First-principles data

- TiNiGeSi (space group Pm), +1% [100] uniaxial strain: PET-OMat-S (machine-learned potential) volume per atom 14.5 A^3/atom
- TiCd (space group P4/nmm): DFT-PBEsol volume per atom 18.2 A^3/atom; vs measured: volume = 18.88 Å³/atom (diffraction)
- Sn (space group Imma), ε$_{biax}$ = -4.5% in the (001) plane: GFN1-xTB (tight binding) (remark: doubtful) volume per atom 20.8 A^3/atom; vs measured: unstrained Sn (I41/amd): volume = 27.06 Å³/atom (298 K, diffraction)
- PdRuSi$_2$ (space group Pmc2$_1$): SevenNet-l3i5 (machine-learned potential) volume per atom 14.4 A^3/atom